DFT results

When Ba8PdTe5O24 in R3m is calculated with r2SCAN, the lead of parallel spins over the best other order is -91 meV per magnetic atom. We ran r2SCANh on TlIO3 in R3m and found that its formation energy is -0.52 eV per atom. In experiments on it, the formation enthalpy is -267.4 kJ/mol (298.15 K, evaluated thermochemical data). When LaCuS₂ in P2₁/c, monoclinic is calculated with an optimally tuned hybrid (PBE-based, with a spin-orbit correction), the calculated excess of the least direct gap over the band gap, by the optimally tuned hybrid is 0.00 eV. We ran r2SCAN on ordered Rb₀.₅K₀.₅CoO₂ in I4̄, tetragonal and found that its net magnetic moment is 0.00 μB per atom. When Rb₂Ti(BO₃)₂ in R3̄m, rhombohedral (NM calculation) is calculated with r2SCAN+rVV10, the volume is 12.6 Å³ per atom. When MnRuI₆ in P312, trigonal is calculated with r2SCAN+U+rVV10, the largest atomic moment is 4.49 μB, the magnetisation is 0.13 T, the size of the spin polarisation at Fermi level is 100 % and the lead of parallel spins over the best other order is -61.9 meV per magnetic atom. When Mg₂FeIr₅B₂ in P4/mbm, tetragonal is calculated with r2SCAN, the density is 14.07 g/cm³, the energy above competing phases is -53 meV/atom, the cohesive energy is 6.10 eV/atom and the states at Fermi level is 0.27 per eV per atom. We ran r2SCAN on Ca₂Hf₃O₈ in C2/m, monoclinic and found that its volume is 14.1 Å³ per atom. When TlTaF₆ in R3̄, rhombohedral is calculated with r2SCAN, the formation energy is -3.18 eV per atom. We ran PBE on ScNiAl4 in Cmcm and found that its formation energy is -0.50 eV per atom. We ran r2SCAN+U on Fe₂F₇ in P2₁, monoclinic and found that its net magnetic moment is 0.00 μB per atom. When MoO(PO₄) in P4/n, tetragonal is calculated with r2SCAN+U (remark: the magnetic order is undecided), the net magnetic moment is 0.14 μB per atom. When Ho₂Pd₂Cd in P4/mbm, tetragonal is calculated with r2SCAN, the volume is 21.5 Å³ per atom. When MgNiPdIn in F4̄3m, cubic is calculated with r2SCAN, the formation energy is -0.42 eV per atom. We ran r2SCAN+U+rVV10 on α-TeO₂ in P4₁2₁2, tetragonal and found that its density is 6.06 g/cm³. Measurements on it find a density of 5.9 g/cm³. When TlLaSe2 in R-3m (element: Tl) is calculated with r2SCAN, harmonic, the lowest optical phonon at Γ (negative if imaginary) by r2SCAN is 40 cm⁻¹, the highest phonon at Γ without the LO shift by r2SCAN is 153 cm⁻¹, the lowest phonon among the waves that double the cell (negative if imaginary) by r2SCAN is 30 cm⁻¹, the most imaginary phonon (negative, or 0 if there is none) by r2SCAN is 0 cm⁻¹, the top of the phonon spectrum by r2SCAN is 188 cm⁻¹ and the mean phonon frequency by r2SCAN is 93 cm⁻¹. We ran r2SCAN+U on double perovskite Ca₂CrSbO₆ and found that its net magnetic moment is 0.30 μB per atom. Experimentally, it has a saturation moment per atom of 0.235 μB (polycrystal, 2 K, magnetization). We ran r2SCAN on NiAl₂GeO₆ in R3, rhombohedral and found that its largest atomic moment is 1.63 μB and its lead of parallel spins over the best other order is -1 meV per magnetic atom. When KAgCuF₄ in I4̄m2, tetragonal is calculated with r2SCAN+rVV10, the largest atomic moment is 0.68 μB, the magnetisation is 0.00 T and the lead of parallel spins over the best other order is -32.6 meV per magnetic atom. When Cu₂BH₃S₄ in Cm, monoclinic is calculated with HSEsol, the calculated band gap is 3.22 eV. We ran r2SCAN+rVV10 on Fr2PdBr4 in P4/mmm and found that its volume is 42.9 Å³ per atom. We ran PBE on Cr2S15 in R3 and found that its calculated band gap is 1.19 eV. We ran r2SCAN+U on LiMn3CrO8 in R3m and found that its largest atomic moment is 2.71 μB, its magnetisation is 1.03 T and its lead of parallel spins over the best other order is 2 meV per magnetic atom. We ran r2SCAN on KNaMn2P2 in P4/nmm and found that its formation energy is -0.70 eV per atom. We ran r2SCANh on Ac4BiO4Br in P4/mmm and found that its volume is 24.9 Å³ per atom. When PdPtS₂ in Pmmm, orthorhombic is calculated with rev-vdW-DF2, the volume is 18.8 Å³ per atom. We ran HSE06 on MgReH9 in P-6 and found that its calculated band gap is 5.90 eV. When ZrPtGe in F4̄3m, cubic is calculated with r2SCAN, the density is 10.15 g/cm³, the energy above competing phases is -222 meV/atom and the cohesive energy is 6.21 eV/atom. When Ta₄PdS₂ in I4/mmm, tetragonal is calculated with r2SCAN+rVV10, the volume is 16.3 Å³ per atom. When RbCrMo₂O₈ in P3̄m1, trigonal is calculated with r2SCAN, the largest atomic moment is 2.32 μB, the magnetisation is 0.00 T and the lead of parallel spins over the best other order is -5 meV per magnetic atom. We ran r2SCAN+U on Mn₂FeAsO₈ in Immm, orthorhombic and found that its largest atomic moment is 3.93 μB, its magnetisation is 0.00 T and its lead of parallel spins over the best other order is -19 meV per magnetic atom. We ran PBEsol+DMFT at 600 K with a fixed double counting, paramagnetic on TaCoGe in Pnma, orthorhombic (double counting: fixed, kelvin: 600) and found that its paramagnet's gap by DMFT is 0.0 eV, its mass enhancement by DMFT is 1.3, its electronic heat capacity coefficient γ by DMFT, per formula unit is 1.8 mJ/(mol K²), its paramagnet's largest lasting local moment along one axis by DMFT is 0.1 μB and its largest instantaneous local moment along one axis by DMFT is 1.40 μB.